A (100)-oriented surface of Ge₄Si (C2/m) (H-passivated thin film, t = 17.1 Å) was studied in PBE (remark: doubtful: the cell's symmetry or starting geometry may have kept it from a lower structure), where its electron affinity (EA) equals 3.61 eV.

Within vdW-DF-cx, Ge₂PdPt₃Si₂ (Pm) (remark: doubtful: it includes the strain energy of another functional's geometry) is found to have a mixing enthalpy with respect to Pmn21 Pt₂GeSi and Pmn21 Pd₂GeSi of -11.77 meV/atom.

Within PBEsol, CSi₃ (P4̄m2) is found to have a mean atomic volume of 14.6 Å^3/atom.

Within PBE, a (101)-oriented surface of As₂BaCr₂ (I4/mmm) (7.8 Å thick) (remark: not the ground state) is found to have a net spin moment of 1.20 μ_B/atom.

Neutral V_O (3-fold site) in a sheet of H₄MgO₄Zn (cell size N_atoms = 20) was studied in LDA (remark: doubtful), where its IP equals 3.86 eV.

Within PBE, Al₄O₈Sn (C2/m) is found to have a calculated widest gap in the density of states around EF of 3.530 eV and a calculated occupied-unoccupied gap of 3.530 eV.

A (101̄0)-oriented surface of Al₃CoNi₂ (P3̄m1) (10.5 Å thick) was studied in r2SCAN, where its mean density of states in a window of roughly ±0.2 eV centred on EF equals 0.631 states/eV per atom.

Within LDA, a (112̄0)-oriented surface of Al₃IrPt (P3m1) (8.4 Å thick) (remark: doubtful: it includes the strain energy of another functional's geometry) is found to have an E_surf of 1.82 J/m².

Within PBEsol, neutral Liᵢ in PbSe (I4/mmm) (in-plane strain: +1% biaxial, plane: (001), cell size: 32 atoms, μ_Se at the Se-rich limit) is found to have a defect formation energy of -0.68 eV.

In the lab, Bi (phase not stated) shows a band gap of 0.8 eV (monolayer, planar honeycomb bonded to SiC(0001), topologically nontrivial gap). Within PBEsol, Bi-V is found to have a calculated bandgap energy of 0.00 eV.

An atomically thin sheet of MoS₄W (Pmmn) (2L) was studied in PBE+D3(BJ), where its mean nearest-neighbour (NN) spacing equals 2.403 Å, its z_max − z_min of the atomic positions equals 9.217 Å and its mean interlayer d-spacing equals 6.075 Å.

Bi_Te in HfTe₂ (P3̄m1) (-2% biaxial strain in the (0001) plane, 1/18 doping) was studied in r2SCAN+D3(BJ)-ATM, where its mean density of states in a window of roughly ±0.4 eV centred on EF equals 0.282 states/eV per atom.

Cd₂GeO₆Si (R3̄) was studied in PBE, where its me* equals 0.20 m_e.

A (112̄0)-oriented surface of AsIn₃P₂ (P3m1) (4.2 Å thick) was studied in PBEsol, where its electron affinity (EA) equals 3.64 eV.

Neutral La_Y in Al₂LaO₆Y (R32) (supercell size: 40 atoms, reference: pure elements) was studied in PBEsol, where its defect formation energy equals -0.03 eV.

NbTe₄W (Cm) was studied in r2SCAN, where its mean density of states in a window of roughly ±0.2 eV centred on EF equals 0.489 states/eV per atom.

The (001) surface of Ti3Sn (Cmcm) (7.0 Å film) was studied in PBEsol, where its mean nearest-neighbour (NN) spacing equals 2.780 Å, its vertical distance between the film's topmost and bottommost nuclei equals 5.190 Å and its shortest interatomic distance equals 2.715 Å.

An atomically thin sheet of BiInSb₂Te₆ (Cm) (1 layer thick) was studied in LDA (remark: doubtful), where its electron affinity (EA) equals 4.91 eV.

Measurements on HfSi2 (Cmcm) find a volume of 16.23 Å³/atom (diffraction). C49 HfSi2 (Cmcm) was studied in PET-OMat-S (machine-learned potential), where its mean atomic volume equals 16.4 Å^3/atom.

Mo₂S₈TaW (P3m1) was studied in r2SCAN+rVV10, where its mean density of states in a window of roughly ±0.4 eV centred on EF equals 0.177 states/eV per atom.

An atomically thin sheet of Cl₆GeMn (R3) (1 layer thick) was studied in PBEsol, where its electron affinity (EA) equals 5.44 eV.

Within MACE-MPA-0 (machine-learned potential), CoGeNi₃Si₃ (Imm2) is found to have a Γ-point frequency of the computational cell's topmost phonon branch of 344.1 cm-1.

Within PBEsol, a neutral Mg-on-Si antisite in chalcopyrite MgSiN2 (I-42d) (32-atom cell) is found to have a mean outward NN displacement Δr around the defect of 0.255 Å and a maximum displacement of a host atom from its unrelaxed position of 0.265 Å.

When O2Sn (P42/mnm) is measured, the ionisation energy is 8.6 eV. A (0001)-oriented surface of O₂Sn (P3₂21) (8.4 Å thick) was studied in HSE06@PBE, where its IP equals 8.75 eV.